compound & space group & system & functional & remark & result & measured \\
\hline
orthorhombic Ag$_{3}$Co$_{3}$W$_{2}$ & Amm2 & at 5 GPa & MS2 & - & density of states within about 0.2 eV of the Fermi level 0.974 states/eV per atom & - \\
tetragonal As$_{3}$GeNb$_{2}$ & P$\bar{4}$m2 & - & PBEsol & without LO-TO splitting & highest zone-center phonon 286 cm-1 & - \\
wurtzite InAs & P63mc & +1% uniaxial strain along [0001] & HSE06 & - & calculated smallest direct gap 0.400 eV; energy relative to the unstrained cell 0.868 meV/atom; uniaxial stress, positive in tension 1.037 GPa & InAs (wurtzite, P63mc): band gap 0.48 eV (nanostructure, 10 K, polarized photocurrent spectroscopy) \\
BaSrGe4O6 & Amm2 & - & DSH & - & calculated smallest direct gap 2.752 eV & - \\
cubic GaPdRhTi & F$\bar{4}$3m & - & PBEsol & doubtful: the cell is unstable against strain in DFT & elastic constant C11 161.5 GPa; elastic constant C12 213.2 GPa; elastic constant C44 78.02 GPa & - \\
trigonal C$_{4}$Hf$_{2}$TaV$_{3}$ & P$\bar{3}$m1 & - & optB86b-vdW & - & density of states within about 0.2 eV of the Fermi level 0.508 states/eV per atom; spin polarisation near the Fermi level 15.49 %; largest spin moment on one atom 0.811 μB & - \\
cubic CaHgKSb & P$\bar{4}$3m & - & HSE06 & - & calculated band gap 1.39 eV & - \\
monoclinic Ba$_{2}$Cs$_{2}$STe$_{2}$ & C2/m & on the lattice of Cs2Pb2STe2 & AK13 & doubtful & electron effective mass 2.66 m_e & - \\
tetragonal CdMgS$_{4}$Zn$_{2}$ & I$\bar{4}$2m & - & PBEsol & - & elastic Debye temperature 301.8 K & - \\
tetragonal In$_{3}$O$_{2}$Y$_{6}$ & I4/mmm & +1.6% biaxial strain in the (001) plane & r²SCAN & - & volume 25.1 Å³/atom & - \\
W3ZrS6Te2 & Imm2 & +1% uniaxial strain along [001] & r²SCAN+D3(BJ) & - & volume 21.1 Å³/atom & - \\
tetragonal Ba$_{2}$OsP$_{2}$ & I4/mmm & - & MACE-MPA-0 (machine-learned potential) & without LO-TO splitting & highest zone-center phonon 391 cm-1 & - \\
monoclinic Pd$_{3}$Se$_{4}$ & C2/m & -1.5% uniaxial strain along [100] & GAM & - & calculated band gap 0.00 eV & - \\
monoclinic AlGa$_{5}$P$_{2}$Sb$_{4}$ & C2 & -2.4% biaxial strain in the (001) plane & B1WC & - & calculated band gap 1.23 eV & - \\
tetragonal PtW$_{8}$ & I4/mmm & - & PBEsol & - & volume 15.7 Å³/atom & - \\
Ta2N & P-31m & +2.4% uniaxial strain along [1-100] & HSE06 & - & calculated band gap 0.00 eV & unstrained Ta2N (hexagonal, P63/mmc): band gap 0 eV (metallic, no gap) \\